First-principles data

According to r2SCAN, C12H10Cl2ZnN2O4 (P-1) (+3% uniaxial strain along [100]) has a computed direct band gap of 3.006 eV.
According to r2SCAN, Mg4IrCu3 (P4/mmm, No. 123) has a single-crystal elastic constant C33 of 109.6 GPa, a single-crystal elastic constant C44 of 70.60 GPa, a ν_H of 0.362, a longitudinal sound speed in the polycrystalline material of 4.424 km s⁻¹, a transverse wave speed c_T in a polycrystalline solid of 2.056 km s⁻¹ and an elastic Debye temperature θ_D of 279.3 K.
According to PBEsol, YLuAl2O6 (P-3m1) (on the lattice of YLuSc2O6) has a computed direct band gap of 3.020 eV.
According to PET-OMat-S (machine-learned potential), Zr5In2Pb (I4/mmm) has a formation energy per atom of -0.25 eV atom⁻¹.
At the r2SCAN level, Ir2AgRu4 (Imm2) shows a cell volume per atom of 14.3 Å^3/atom.
At the r2SCAN level, OsSn2 (I4/mcm) (+1.5% uniaxial strain along [100]) shows a cell volume per atom of 19.9 Å^3/atom.
According to r2SCAN, L21 TaCo2Al (+1% biaxial strain in the (110) plane) has an average DOS within approximately ±0.2 eV of the Fermi level of 0.202 states/eV per atom, an average v_F of 4.883 10⁵ m/s, a spin polarization near the Fermi level of 100 % and a largest atomic spin magnetic moment of 1.163 μB. In experiments on unstrained TaCo2Al (Fm-3m), the ordered moment is 0.75 μB (for Co).
According to SevenNet-l3i5 (machine-learned potential), K2TeO2F4 (I4/m, No. 87) has a lowest zone-centre optic mode frequency (negative when imaginary) of 62.76 cm^-1.
According to HSE06+D3(BJ), C9H6FeO8 (P-1) (at 0.5 GPa) has a cell volume per atom of 11.3 Å^3/atom. Measurements on C9H6FeO8 (P-1) at ambient pressure find a volume of 11.81 Å³/atom (100 K, diffraction).
At the LDA level, MgSn2O3 (C2/m) (-3% biaxial strain in the (001) plane, other dimensions held) shows a directionally averaged hole effective mass (harmonic mean) of 0.884 mₑ.
According to r2SCAN, Mn2S3 (R-3c, No. 167) (-1% biaxial strain in the (0001) plane) has a computed band gap of 0.00 eV.
According to PBEsol, RhPt3Pd2 (P4/mmm, No. 123) has an average DOS within approximately ±0.2 eV of the Fermi level of 1.831 states/eV per atom.
According to MEAM (force field), Pd3Co (P63/mmc, No. 194) (+1.5% biaxial strain in the (0001) plane) has a total energy per atom referenced to zero strain of 8.147 meV atom⁻¹ and a direction-averaged in-plane stress σ_ip (positive for tension) of 6.064 GPa.
At the HSE06+D3 level, SiGeSb2Se6 (R-3, No. 148) (R-3 order with 100% unlike pairs) shows an E − E(R3 ordering) of 0.031 meV atom⁻¹.
At the PBEsol level, BaSrCdLaTe4 (Imma, No. 74) (Imma order with 50% unlike pairs) shows a cell volume per atom of 34.6 Å^3/atom.
At the PBEsol level, ScV2 (P6/mmm) (+3% biaxial strain in the (0001) plane) shows an average DOS within approximately ±0.2 eV of the Fermi level of 1.084 states/eV per atom, an average v_F of 2.601 10⁵ m/s, a total energy per atom referenced to zero strain of 20.97 meV atom⁻¹ and a direction-averaged in-plane stress σ_ip (positive for tension) of 6.958 GPa.
At the HLE17 level, C10H8As3O6Ta (C2, No. 5) shows a computed band gap of 1.88 eV.
At the r2SCAN level, TaWV2Se8 (Imm2, No. 44) (spins ferromagnetic) shows a magnetization M of 0.17 μ_B/atom.
According to r2SCAN, LiUFe4Sb4 (Cmmm, No. 65) has a formation energy per atom of -0.08 eV atom⁻¹.
At the SevenNet-0+D3(BJ) (machine-learned potential) level, C22H15I2O6P (P1, No. 1) shows a G_H of 6.40 GPa, a Young's modulus (Voigt–Reuss–Hill average) of 16.59 GPa and a ν_H of 0.295.
At the LDA level, TiMo3 (Fm-3m) (+3% biaxial strain in the (111) plane) shows an average DOS within approximately ±0.2 eV of the Fermi level of 0.835 states/eV per atom and an average v_F of 5.355 10⁵ m/s.
According to HSE06, Ag6Pd (R-3, No. 148) has an average DOS within approximately ±0.2 eV of the Fermi level of 0.236 states/eV per atom, a G_H of 33.83 GPa, a Young's modulus (Voigt–Reuss–Hill average) of 90.93 GPa, a single-crystal elastic constant C11 of 151.8 GPa, a single-crystal elastic constant C12 of 73.28 GPa and a single-crystal elastic constant C13 of 65.68 GPa.
At the PBEsol level, Pb4SnSTe4 (I4/mmm) (remark: doubtful: the gap is so narrow that the bands may be inverted) shows an electron effective mass m* of 0.16 mₑ.
At the PET-OMat-S (machine-learned potential) level, RhNi6Au (P4/mmm, No. 123) shows a compression modulus of 190 GPa.
At the vdW-DF-cx level, ScMn2Ga4 (I4/mmm, No. 139) shows an average DOS within approximately ±0.2 eV of the Fermi level of 0.625 states/eV per atom, a spin polarization near the Fermi level of -0.96 % and a largest atomic spin magnetic moment of 2.466 μB.
According to PBEsol, BaHfAs2O8 (P-3m1, No. 164) (on the lattice of BaHfP2O8) (remark: doubtful: two programs disagree under PBEsol) has a computed band gap of 4.32 eV.
At the GAM level, PbSiP2 (I-42d, No. 122) shows a cell volume per atom of 23.7 Å^3/atom.
At the LDA level, Cr2AlInSe6 (Cm) (spins ferromagnetic) shows a magnetization M of 0.60 μ_B/atom.
According to r²SCAN+D3(BJ), Xe (Im-3m) (at 1.5 GPa) has a computed direct band gap of 7.080 eV. As measured, Xe (Fm-3m) at ambient pressure has a band gap of 9.28 eV (experimental value quoted from Haensel et al.).
At the HSE06 level, LuSiO (R-3m, No. 166) (remark: doubtful: it includes the strain energy of another functional's geometry) shows a formation energy per atom of -2.25 eV atom⁻¹.
According to r2SCAN, BeZnSi2As4 (C2) (remark: doubtful) has an electron effective mass m* of 0.35 mₑ.
At the EAM (force field) level, Co2PdPtNi5 (P-1) (P-1 order with 100% unlike pairs) shows a cell volume per atom of 11.7 Å^3/atom.